First-principles data

InGa4Al2Sb7 [#1], Ge on the Al site (site 2 of 2), 1/4 substitution; DFT (PBE); lattice parameter along the a axis: 4.460 angstrom; b lattice parameter: 7.698 angstrom; cell parameter along the c axis: 13.34 angstrom; average distance from the dopant site to its 4 nearest neighbors: 2.753 angstrom; relative variation of the volume per atom: 1.062 %
Zn2SiO4-II; DFT (PBEsol); lattice parameter along the a axis: 7.033 angstrom; cell parameter along the c axis: 6.437 angstrom; density: 4.648 g/cm³; mean nearest-neighbor separation: 1.737 angstrom; shortest interatomic distance d_min: 1.648 angstrom; vs expt.: a = 7.007, c = 6.464 Å (diffraction structure refinement); Zn2SiO4 (willemite, R-3): density 3.9 g/cm³
MgAl2O4 [#74], neutral antisite Mg on the Al sublattice (4-fold site), 28-atom supercell, elemental reference states; DFT (PBE) (remark: doubtful: it includes the strain energy of another functional's geometry); formation energy E_f: 3.61 eV
ordered In0.2Al0.8P [#8], neutral interstitial Al, 30-atom supercell, elemental reference states; SevenNet-l3i5 (machine-learned potential); formation energy E_f: 2.41 eV
Re3S4Cl [#2], 2D sheet, 2-layer stack; HSE06@PBE; ionization potential (IP): 7.11 eV
Co4Cu3Al7 [P3m1], Cd substituting for Cu (next to 3 Al and 9 Cu), 11.1% Cd; r2SCAN meta-GGA; DOS near E_F (about ±0.4 eV): 0.434 states/eV per atom; spin polarization near the Fermi level: -28.69 %; net spin magnetisation per cell: 12.92 Bohr magnetons; highest spin moment of any atom: 1.842 Bohr magnetons
LiLaSb2 [#129]; vdW-DF-cx; calculated band gap E_g: 0.00 eV
CaBe2Ge2-type LaNi2As2, (100) slab, film thickness 8.4 Å; DFT (PBE) (remark: doubtful: it includes the strain energy of another functional's geometry); E_surf: 0.90 J/m2